DFT results

At the DFT (PBE) level, CaGaAl2As [P3m1, trigonal] (-3% axial strain in the [0001] direction) shows a D(E) averaged from about 0.2 eV below to about 0.2 eV above EF of 0.240 states/eV per atom, a strain energy Es of 4.640 meV per atom and a tension-positive uniaxial stress of -2.089 GPa. At the DFT (LDA) level, Sn3SSeTe [I4mm, tetragonal] shows a calculated electronic band gap of 0.00 eV. At the WC level, TaWS2Se2 [P3m1, trigonal] (under biaxial strain of -1.5% in the (0001) plane) shows a D(E) averaged from about 0.2 eV below to about 0.2 eV above EF of 0.441 states/eV per atom. At the SCAN level, a free-standing 2D crystal of ordered PbS0.5Se0.5 (remark: doubtful) shows a CBM depth below vacuum of 2.95 eV. According to DFT (LDA), SnSi2C3 [P3m1, trigonal] has a D(E) averaged from about 0.2 eV below to about 0.2 eV above EF of 0.154 states/eV per atom. At the DFT (r2SCAN) level, HfZrO4 [P4/mmm] shows an atomic volume of 10.9 Å³/atom. At the SCAN level, a free-standing 2D crystal of WTe2 (tungsten ditelluride) shows a CBM depth below vacuum of 3.62 eV. According to DFT (PBE), Sr6N2BiAs [Fm-3m] (on the lattice of Sr6N2BiSb) has a bulk elastic modulus of 41 GPa. According to DFT (r2SCAN), CoMnSSe [R3m] (remark: doubtful: it includes the strain energy of another functional's geometry) has an E_f of -0.46 eV/atom. According to DFT (LDA), In2Al4NSb5 [P3m1, trigonal] (at p = 4.5 GPa) has a D(E) averaged from about 0.4 eV below to about 0.4 eV above EF of 0.147 states/eV per atom. According to DFT (PBE), Ba6GaN5 [P6_3/mcm, hexagonal] has a minimum optical phonon frequency ω_min at the Γ point (imaginary modes negative) of 24.48 1/cm. At the SCAN level, CrSbO4 [Cmcm] (remark: not the ground state; doubtful: it includes the strain energy of another functional's geometry) shows an E_f of -1.76 eV/atom. According to revTPSS, YCrO3 [Pnma] (-1% biaxial strain in the (100) plane) (remark: not the ground state) has a mh* (harmonic average over directions) of 2.391 m_e and a largest on-site spin moment of 2.757 Bohr magnetons. Measurements on unstrained YCrO3 (orthorhombic perovskite, Pnma) find an ordered moment of 3 μB (for Cr, neutron diffraction). According to DFT (r2SCAN), Pt3NiV2Si2 [Pm, monoclinic] has a D(E) averaged from about 0.2 eV below to about 0.2 eV above EF of 0.530 states/eV per atom, a degree of spin polarisation around EF of 20.86 % and a largest on-site spin moment of 1.730 Bohr magnetons. At the DFT (PBE) level, CaTiO3 (calcium titanate) [P4mm, tetragonal] shows an atomic volume of 12.8 Å³/atom. Experimentally, CaTiO3 (Pnma) has a volume of 11.17 Å³/atom (298 K, diffraction). According to SevenNet-l3i5 (machine-learned potential), Pd (palladium) [Cmcm, orthorhombic] has a ΔE relative to I4/mmm of 94.17 meV per atom. At the DFT (PBEsol) level, CaCuO2 [Cmme] (on the lattice of CaAgO2) shows a D(E) averaged from about 0.4 eV below to about 0.4 eV above EF of 0.300 states/eV per atom. At the DFT (LDA) level, a free-standing 2D crystal of ZrSnTe4 shows a work function φ of 5.37 eV. According to DFT (r2SCAN), TaSiC2 [Pm, monoclinic] has a shortest Ta nearest-neighbour distance of 2.015 Å and a longest Ta bond length in the first coordination shell of 2.178 Å. At the PET-MAD-S 1.6 (machine-learned potential) level, AuHgSn8 [C222, orthorhombic] (+1.6% axial strain in the [100] direction) shows an atomic volume of 26.5 Å³/atom. According to DFT (PBE), ordered In0.5Ga1.5O3 [Cm, monoclinic] (under biaxial strain of +4.5% in the (001) plane) has a strain energy Es of 38.87 meV per atom and an avg. in-plane stress (+ = tension) of 11.18 GPa. At the rev-vdW-DF2 level, alpha-tin selenide (under biaxial strain of -2.4% in the (100) plane) shows an atomic volume of 26.4 Å³/atom. As measured, unstrained SnSe (Fm-3m) has a volume of 27.27 Å³/atom (diffraction). At the PBE+D3(BJ) level, ordered Sn0.5Ge0.5Se2 [P-3m1, trigonal] shows a cell parameter a of 3.766 Å, a lattice constant c of 22.87 Å, a ρ of 5.996 g/cm3, a ⟨dNN⟩ of 2.665 Å, a shortest Se nearest-neighbour distance of 2.612 Å and a longest Se bond length in the first coordination shell of 2.713 Å. According to DFT (LDA), Pt2CuAl [P4/mmm, tetragonal] has a D(E) averaged from about 0.2 eV below to about 0.2 eV above EF of 0.195 states/eV per atom and a mean carrier speed at the Fermi energy of 5.916 10⁵ m/s. At the DFT (PBEsol) level, ordered Sn0.5Si0.5C [P6_3mc, hexagonal] shows a CBM effective mass of 0.31 m_e. According to DFT (r2SCAN), PtNi3 [Cmmm] has a net magnetization of 0.64 μB/atom. Measurements on Ni0.75Pt0.25 (alloy) find a saturation moment per atom of 0.44 μB. According to hybrid DFT (HSE06), a sheet of BiSbSeTe2 has a calculated direct band gap of 1.437 eV. According to DFT (PBE), Ti3PtSi4 [Pm, monoclinic] (-4.5% axial strain along [001] at fixed cross-section) has a D(E) averaged from about 0.2 eV below to about 0.2 eV above EF of 0.611 states/eV per atom. According to SevenNet-l3i5+D3(BJ) (machine-learned potential), InGaSc2N4 [P-42m] has a second-order elastic constant C44 of 63.43 GPa. According to DFT (PBE), SnSiO4 [P21] (+1% biaxial strain in the (010) plane) (remark: doubtful) has a mh* (harmonic average over directions) of 4.404 m_e. At the DFT (PBEsol) level, α-PbO2-type SnO2 [Pbcn] shows a calculated electronic band gap of 1.21 eV. Experiment gives SnO2 (Pbcn) a band gap of 3.74 eV (film, optical transmission). According to SevenNet-l3i5 (machine-learned potential), Cd3Zn2S3Se2 [R3m] has an atomic volume of 25.2 Å³/atom.